DFT results

Experimentally, unstrained CuAlSe2 (chalcopyrite, I-42d) has a band gap of 2.67 eV (298 K).
Task: estimate the HSE06 result for the copper aluminum selenide CuAlSe2 (P-4m2, No. 115) (lattice fixed to that of CuAlS2).
Answer: calculated bandgap 2.4 eV

Task: estimate the HSE06 result for FePtF6 (R-3) (on the lattice of CuPtF6).
Answer: calculated bandgap 0.0 eV

Task: estimate the HSEsol result for In4N2PSb (P3m1) (-3% biaxial strain in the (0001) plane).
Answer: calculated bandgap 0.0 eV

Task: estimate the r²SCAN+rVV10 result for HfMo2NbN4 (Pmm2).
Answer: calculated bandgap 0.0 eV

Task: estimate the TASK result for the calcium magnesium selenide CaMgSe2 (R-3m, No. 166).
Answer: calculated bandgap 3.7 eV

Task: estimate the AM05 result for CaNi3ZnAl (P2/m) (-1.5% uniaxial strain along [100]).
Answer: calculated bandgap 0.0 eV

Q: What does PBEsol give for the barium lutetium arsenide BaLu2As2 (I4/mmm, No. 139)?
A: The calculated bandgap is 0.0 eV.

Q: What does HSE06 give for RbBa2TaO5 (Immm) (-1.6% biaxial strain in the (010) plane)?
A: The calculated bandgap is 4.9 eV.

Q: What does HSE06 give for Cd2STe (Pmn21)?
A: The calculated bandgap is 1.2 eV.

Q: What does HISS+SOC give for the Zr-Ti-Zn compound ZrTiZn (I4mm, No. 107)?
A: The calculated bandgap is 0.0 eV.

Experiment gives Mg0.25Zn0.75O (alloy, P63mc) a band gap of 3.83 eV (film, optical absorption).
Task: estimate the r2SCAN result for ordered Mg0.25Zn0.75O (P3m1, No. 156) (under uniaxial strain of +2.25% in the [0001] direction).
Answer: calculated bandgap 1.6 eV

Q: What does HSE06 give for Na2KPO3S (Cm, No. 8) (ε_biax = -1% in the (001) plane)?
A: The calculated bandgap is 5.5 eV.

Task: estimate the HSE06 result for the sodium silver selenide NaAgSe (Cmme, No. 67) (lattice fixed to that of NaAgS).
Answer: calculated bandgap 2.9 eV

Task: estimate the HSE06 result for ordered Zn0.25Cd0.75ZrBi (I4mm, No. 107).
Answer: calculated bandgap 0.0 eV

Measurements on Cu0.75Ni0.25 (alloy, Fm-3m) find a band gap of 0 eV (metallic, no gap).
Q: What does r2SCAN give for the Cu-Ni compound Cu3Ni (Pm-3m, No. 221)?
A: The calculated bandgap is 0.0 eV.

Experimentally, ZnSe (F-43m) has a band gap of 2.8 eV (bulk).
Q: What does PBEsol give for the zinc selenide ZnSe (R3m, No. 160)?
A: The calculated bandgap is 1.3 eV.

Task: estimate the vdW-DF-cx result for the scandium tungsten fluoride ScWF6 (Fm-3m, No. 225).
Answer: calculated bandgap 0.0 eV

Task: estimate the GW (G0W0 from r²SCAN) result for CaAl2As2 (R-3m).
Answer: calculated bandgap 1.1 eV

Q: What does B3PW91 give for ordered Mo0.25W0.75O3 (P4, No. 75)?
A: The calculated bandgap is 1.9 eV.

Q: What does PBEsol give for Cs3SO4F (P-43m, No. 215)?
A: The calculated bandgap is 4.6 eV.

Q: What does r2SCAN give for NiBaPF (P4/nmm, No. 129) (ε_biax = +0.8% in the (001) plane)?
A: The calculated bandgap is 0.0 eV.

Task: estimate the HSE06 result for Ca5As5P3 (Cm).
Answer: calculated bandgap 1.6 eV

Task: estimate the evGW0@r²SCAN result for ordered MgTe0.5Se0.5 (P4/mmm, No. 123).
Answer: calculated bandgap 1.9 eV

Q: What does r2SCAN give for the potassium strontium cadmium chloride K2SrCdCl6 (Fm-3m, No. 225)?
A: The calculated bandgap is 4.9 eV.